{"compound": "Al4La2O9", "space_group": "Pbam, #55", "method": "r²SCAN", "calculated bandgap energy [eV]": 4.32}
{"compound": "GaTlSe2", "space_group": "I4/mcm, #140", "method": "r²SCAN", "V/N [Å^3/atom]": 26.5, "experiment": "volume 26.01 Å³/atom (diffraction)"}
{"compound": "Cu7Ge2", "space_group": "Im-3m, #229", "method": "r²SCAN", "E_form [eV per atom]": 0.06}
{"compound": "Zr3SiN", "space_group": "Cmcm, #63", "method": "r²SCAN", "calculated density [g/cm^3]": 6.31, "formation energy with respect to competing phases [meV atom⁻¹]": -25, "cohesive energy (E_coh) [eV per atom]": 6.61, "density of states at the Fermi level [per eV per atom]": 0.43}
{"compound": "ZrAs2", "space_group": "Pnma, #62", "system": "(101) slab", "method": "r²SCAN", "work function [eV]": 4.05}
{"compound": "SiB2O5", "space_group": "Pna21, #33", "method": "r²SCAN", "E_form [eV per atom]": -2.68}
{"compound": "Al2Be3F12", "space_group": "R-3c, #167", "method": "r²SCAN", "E_form [eV per atom]": -3.67}
{"compound": "Cu3Ni2Y", "space_group": "P6/mmm, #191", "method": "r²SCAN", "incompressibility [GPa]": 141}
{"compound": "KGdSnO4", "space_group": "P-421m", "method": "HSE", "calculated bandgap energy [eV]": 3.77}
{"compound": "Zr7LaNaO16", "space_group": "R3, #146", "method": "r²SCAN", "V/N [Å^3/atom]": 12.6}
{"compound": "InNaKRbCl6", "space_group": "P21, #4", "method": "HSEsol", "calculated bandgap energy [eV]": 5.26}
{"compound": "DyICl2", "space_group": "C2/m, #12", "method": "r²SCAN+rVV10", "E_form [eV per atom]": -2.32}